DFT (r2SCAN) predicts that Mn substituting for Bi (site 2 of 2) in rhombohedral BaBiO3 (R-3) (1 in 6) has a lattice constant a of 6.059 Å, a c-axis lattice parameter of 14.82 Å, an average distance from the impurity site to the 6 nearest atoms of 1.954 Å and a ΔV/V (per-atom volumes) of -5.276 %.
hybrid DFT (HSE06) predicts that a Sr atom occupying a Ca lattice site (Sr_Ca) in davemaoite (calcium metasilicate) (Pm-3m) (Sr doping level: 7.14%) has a lattice constant a of 3.573 Å, an average distance from the impurity site to the 12 nearest atoms of 2.555 Å and a ΔV/V (per-atom volumes) of 0.506 %.
hybrid DFT (HSE06) predicts that a Mg atom occupying a Li lattice site (Mg_Li) (10-fold site) in Li4OBr2 (I4/mmm) (1 out of 36) has a lattice constant a of 3.908 Å, a c-axis lattice parameter of 14.17 Å, an average distance from the impurity site to the 2 nearest atoms of 1.984 Å and a ΔV/V (per-atom volumes) of 2.839 %.
r2SCAN+D3(BJ) predicts that a Cl atom occupying a Se lattice site (Cl_Se) (site 2 of 4) in TaPt3Se8 (P-3m1) (1 out of 24) has a lattice constant a of 3.664 Å, a c-axis lattice parameter of 22.44 Å, an average distance from the impurity site to the 3 nearest atoms of 2.586 Å and a ΔV/V (per-atom volumes) of -0.738 %.
DFT (r2SCAN) gives CaYPt2 (P4/mmm) a lattice constant a of 3.469 Å, a c-axis lattice parameter of 7.020 Å, a D_calc of 10.21 g cm⁻³, a mean nearest-neighbour distance of 2.983 Å and a minimum atomic pair distance r_min of 2.948 Å.
DFT (r2SCAN) predicts that ordered In0.2Ga0.8Sb (Imm2) has a lattice constant a of 4.397 Å, a b lattice parameter of 21.99 Å, a c-axis lattice parameter of 6.214 Å, a D_calc of 5.540 g cm⁻³, a mean nearest-neighbour distance of 2.672 Å and a minimum atomic pair distance r_min of 2.656 Å.
DFT (r2SCAN) gives a Ba atom occupying a La lattice site (Ba_La) in La2Ni2Au (Cmmm) (Ba doping level: 25%) a lattice constant a of 4.042 Å, a b lattice parameter of 13.94 Å, a c-axis lattice parameter of 3.958 Å, an average distance from the impurity site to the 10 nearest atoms of 3.215 Å and a ΔV/V (per-atom volumes) of 3.998 %.
DFT (r2SCAN) gives CdZnSSe (Pmm2) a lattice constant a of 4.049 Å, a b lattice parameter of 4.050 Å and a c-axis lattice parameter of 17.49 Å.
DFT (r2SCAN) gives Ca2CdAs2 (Cmc2_1) a lattice constant a of 4.308 Å, a b lattice parameter of 16.42 Å and a c-axis lattice parameter of 7.208 Å. In the lab, it shows a = 4.316, b = 16.506, c = 7.142 Å (single crystal, single-crystal X-ray diffraction, on the paper's own axes).
r2SCAN+D3(BJ) predicts that Hf2Ta2Se7Te (Pm) has a lattice constant a of 6.312 Å, a b lattice parameter of 3.640 Å and a c-axis lattice parameter of 12.68 Å.
hybrid DFT (HSE06) gives PbCd5S2Se4 (Cm) a lattice constant a of 18.86 Å, a b lattice parameter of 4.311 Å and a c-axis lattice parameter of 8.821 Å.
DFT (r2SCAN) predicts that As substituting for Sn in RhSn2 (I4/mcm) (6.25% As) has a lattice constant a of 6.393 Å, a c-axis lattice parameter of 5.728 Å, an average distance from the impurity site to the 15 nearest atoms of 3.207 Å and a ΔV/V (per-atom volumes) of -0.988 %.